Computed values

## rocksalt lead telluride [Fm-3m], (001) face, 6.4 Å film
HSE06 hybrid DFT results
remark: doubtful: the k-points may have missed a band edge, or a crossing of bands
E_vac − E_VBM: 4.70 eV
lab value: PbTe (Fm-3m): ionisation energy 5 eV (photoemission threshold)

## yttrium oxide (Y2O3), (0001) surface slab, about 10 Å thick, with Ga for the outermost Y
RPBE results
E_vac − E_VBM: 6.22 eV

## CdCl2-type cadmium bromide [R-3m], two-dimensional structure, 1 layer
r2SCAN+D4 results
E_vac − E_VBM: 7.60 eV

## hexagonal tungsten disulfide (WS2) [P6_3/mmc], two-dimensional structure, 2 layers
PBE+D3(BJ) results
E_vac − E_VBM: 5.28 eV
lab value: WS2 (R3m): ionisation energy 5.74 eV (film, 1 layer)

## tetragonal ScBSe3 [I-4m2], (100) face, 7.2 Å film
r2SCAN meta-GGA results
E_vac − E_VBM: 5.82 eV

## monoclinic strontium sulfite (SrSO3) [P2_1/m], (010) face, 13.1 Å film
r2SCAN meta-GGA results
E_vac − E_VBM: 5.98 eV

## ilmenite-type zinc metagermanate, (11-20) face, 10.0 Å film
DFT-LDA results
remark: doubtful: the cells may differ in a second way, such as a distortion that only some of them made, so their differences needn't come from the stated change
E_vac − E_VBM: 7.60 eV

## Ag2InAlSe4 [I-4], (100) surface, 15.0 Å film
PBE+D3(BJ) results
E_vac − E_VBM: 5.74 eV

## orthorhombic Na4AgCl5 [Immm], (100) face, 8.0 Å film
DFT (PBE) results
E_vac − E_VBM: 5.63 eV

## CdHgSTe [R3m], (11-20) surface, 4.4 Å film
r2SCAN meta-GGA results
E_vac − E_VBM: 5.68 eV

## marcasite-type osmium diphosphide, (010) face, 8.8 Å film
DFT (PBE) results
E_vac − E_VBM: 5.24 eV

## wurtzite aluminum nitride [P6_3mc], (10-10) face, 13.6 Å film
HSE06@PBE results
E_vac − E_VBM: 6.56 eV
lab value: AlN (P63mc): ionisation energy 9.5 eV (air-exposed epitaxial film, unchanged after sputter and anneal, synchrotron ARUPS)

## ilmenite-type cadmium metastannate, (11-20) face, 11.0 Å film
r2SCAN meta-GGA results
E_vac − E_VBM: 7.12 eV

## bronze-phase titanium dioxide, (110) face, 3.6 Å film
HSEsol results
E_vac − E_VBM: 8.64 eV
lab value: TiO2 (P42/mnm): ionisation energy 8.2 eV ((110) face)

## 1T-SnSe2 [P-3m1], sheet, 1 layer
HSEsol results
E_vac − E_VBM: 6.55 eV

## α-tin monoxide [P4/nmm], two-dimensional structure, 5 layers
PBE+D3(BJ) results
E_vac − E_VBM: 4.17 eV
lab value: SnO (P4/nmm): ionisation energy 4.65 eV (film, p-type, measured in air, photoelectron spectroscopy in air)